3C-silicon carbide, neutral H in an interstitial position, C-rich limit, 54-atom supercell by PET-OMAD-S (machine-learned potential) -> defect formation energy 1.6 eV
Ca₃MgF₈ (space group Pm3̄m) by DFT (PBE) -> energy of formation -3.7 eV per atom
WMoSe₄ (space group P6̄m2), neutral interstitial W, 24-atom supercell, elemental reference states by DFT-LDA (remark: doubtful: it includes the strain energy of another functional's geometry) -> defect formation energy 3.9 eV
CdGeI₄ (space group Pm), two-dimensional crystal, 2 layers thick by DFT-LDA -> calculated smallest direct gap 2.342 eV
MoW3S8 (space group Imm2), neutral S vacancy (site 4 of 4), 24-atom cell by HSE06@PBE -> calculated widest gap near the Fermi level 0.874 eV, calculated gap between filled and empty levels 0.874 eV [observed: Mo0.25W0.75S2 (alloy, P63/mmc): band gap 2.27 eV (1 layer, 300 K, scanning tunnelling spectroscopy)]
SnGeSSe (space group Pm) by r²SCAN+rVV10 -> calculated widest gap near the Fermi level 0.824 eV, calculated gap between filled and empty levels 0.824 eV
lithium niobate-type zinc metagermanate(112̄0), film 10.1 angstroms in thickness by DFT (PBEsol) -> ionization potential 7.0 eV
MgZnSSe(112̄0) (space group P3m1), film 4.1 angstroms in thickness by DFT (PBE) -> ionization potential 6.3 eV
Ti₃CN₂ (space group C2/m) by SevenNet-l3i5 (machine-learned potential) -> shear modulus (Hill average) 155.6 GPa, Young's modulus (Hill average) 388.6 GPa, Poisson's ratio (Hill average) 0.249, longitudinal speed of sound in a polycrystal 9.490 km/s, transverse speed of sound in a polycrystal 5.484 km/s, elastic Debye temperature 846.2 K
Ti4Pt4Ge3Si (space group Amm2), neutral Ti vacancy (site 1 of 3), 24-atom cell, from the pure elements by PET-OMat-S (machine-learned potential) -> defect formation energy 3.8 eV
D019 ZrNi3 (space group P63/mmc), Pt substituting for Ni, 1 in 18 by DFT (PBEsol) -> density of states within about 0.4 eV of the Fermi level 0.356 states/eV per atom
TiBiFe2O6 (space group R3) by WC (remark: not the ground state) -> volume 12 Å³ per atom
NbW₂MoS₈ (space group Pmm2), substitutional Br on the S site (next to 2 Mo and 1 W), sublattice concentration 1/32 by PBE+D3(BJ) -> density of states within about 0.4 eV of the Fermi level 0.190 states/eV per atom
PdCdHgAl (space group Pm) by DFT (PBEsol) -> volume 18 Å³ per atom
PtNiSi₂ (space group Pmc2₁) by DFT (PBE) -> lattice constant a 3.476 Å, lattice constant b 5.860 Å, lattice constant c 5.408 Å, density 9.345 g/cm³, mean distance to the nearest neighbour 2.338 Å, shortest distance between two atoms 2.318 Å
Al₂AsP (space group P3m1), neutral missing As atom (site 2 of 3), simulation box of 48 atoms by DFT-LDA (remark: doubtful: the moment doesn't fit the electron count, so bands are partly filled on this k-mesh) -> net spin moment of the cell 0.556 μB, largest spin moment on one atom 0.028 μB